[r2SCAN meta-GGA] C1 Sb2 Ti4, thin film exposing the (001) face, film thickness ~14 Å, plane indexed on the ordered lattice, Sc replacing the outermost Ti atoms: calculated energy gap = 0.00 eV
[TM] Au1 Ir2 Zn3 [P2/m, No. 10]: calculated energy gap = 0.00 eV
[r²SCAN+D3(BJ)] Se6 Sn1 Ti2 [P-31m, No. 162] (remark: doubtful: two programs disagree under rev-vdW-DF2): calculated energy gap = 0.00 eV
[HSE06 hybrid DFT] Au3 Co1 Ni2 Sn6 [C2/m, No. 12], (100) slab, 12.7 Å thick film: calculated energy gap = 0.00 eV
[BEEF-vdW] Ga2 In2 Mg1 [P4/mbm, No. 127]: calculated energy gap = 0.00 eV
[evGW0@r²SCAN] MgGeO₃ ilmenite: calculated energy gap = 7.14 eV; vs experiment: MgGeO3 (Pbca): optical gap 5.68 eV (polycrystal, 295 K, diffuse reflectance)
[HSE06 hybrid DFT] Rb2 S4 Sc1 Y1 [P-3m1, No. 164], (11-20) slab, 7.8 Å thick film: calculated energy gap = 3.31 eV
[DFT-LDA] Cu1 In3 [P2₁/m, No. 11], (110) slab, 10.6 Å thick film: calculated energy gap = 0.00 eV
[HSE06 hybrid DFT] ordered Hf₀.₅Ti₀.₅SiO₄ [Immm, No. 71], (010) slab, 9.4 Å thick film: calculated energy gap = 2.52 eV
[HSE06 hybrid DFT] Bi1 In1 O2 [P6₃/mmc, No. 194], (10-10) slab, 14.5 Å thick film: calculated energy gap = 0.00 eV
[r²SCAN+rVV10] Fe1 Ni5 [P4/mmm, No. 123], (110) slab, 6.9 Å thick film: calculated energy gap = 0.00 eV
[SOGGA] Rh1 Ru5 [P-6m2, No. 187], (11-20) slab, 5.4 Å thick film: calculated energy gap = 0.00 eV
[DFT-LDA] vacancy-ordered double perovskite Rb₂ZrCl₆: calculated energy gap = 3.51 eV
[HSEsol] Ag4Al5 [P-1]: calculated energy gap = 0.00 eV
[DFT (PBEsol)] Ag2 Pd6 Pt1 [C2/m, No. 12]: calculated energy gap = 0.00 eV
[HSE06 hybrid DFT] Ga1 Ni2 Y2 [Immm, No. 71], (100) slab, 4.1 Å thick film: calculated energy gap = 0.00 eV
[r2SCAN meta-GGA] Br1 Cl6 Cs1 Cu1 K1 [I-4m2, No. 119]: calculated energy gap = 0.74 eV
[HSE06 hybrid DFT] La1 Ni1 S3 Sc1 [P2₁/m, No. 11], (010) slab, 9.3 Å thick film: calculated energy gap = 0.25 eV
[DFT-LDA] Cd1 Pb2 Se1 Te2 [Imm2, No. 44]: calculated energy gap = 0.00 eV
[HSE06 hybrid DFT] Ag2 F5 Pd1 [C2/c, No. 15], (110) slab, 9.6 Å thick film: calculated energy gap = 0.49 eV
[HSE06 hybrid DFT] YRuSn2 [Cmcm]: calculated energy gap = 0.00 eV
[OFR2] Ca1 Ga6 Pd4 [P-6m2, No. 187]: calculated energy gap = 0.00 eV
[vdW-DF3-opt2] ordered Ta₀.₅Nb₀.₅Pd₃ [P-6m2, No. 187]: calculated energy gap = 0.00 eV
[DFT (PBEsol)] Pd5Ni7 [C2/m], (100) surface, 5.8 Å film: calculated energy gap = 0.00 eV
[HSE12s+SOC] ordered Mg₀.₄Cd₀.₄Zn₀.₂S [Imm2, No. 44]: calculated energy gap = 3.14 eV
[r2SCAN meta-GGA] Ti5AlPb2 [I4/mcm], (101) surface, 9.3 Å film: calculated energy gap = 0.00 eV
[HSE06 hybrid DFT] Ni1 Si3 Sr1 [I4mm, No. 107], (100) slab, 6.2 Å thick film: calculated energy gap = 0.00 eV
[HSE06 hybrid DFT] Zr2PdAl2 [P4/mbm], (100) surface, 9.7 Å film: calculated energy gap = 0.00 eV
[AM05] Pd6 Ta1 Zn1 [P4/mmm, No. 123]: calculated energy gap = 0.00 eV
[HSE06 hybrid DFT] Hf1 O8 Si1 Ti2 [Cmmm, No. 65]: calculated energy gap = 3.37 eV
[HSE06+D3] ordered In₀.₂₅Al₀.₇₅Te₀.₅S₀.₅ [Cm, No. 8]: calculated energy gap = 0.60 eV
[HISS+SOC] As2 B4 P1 Sb1 [Cm, No. 8]: calculated energy gap = 1.66 eV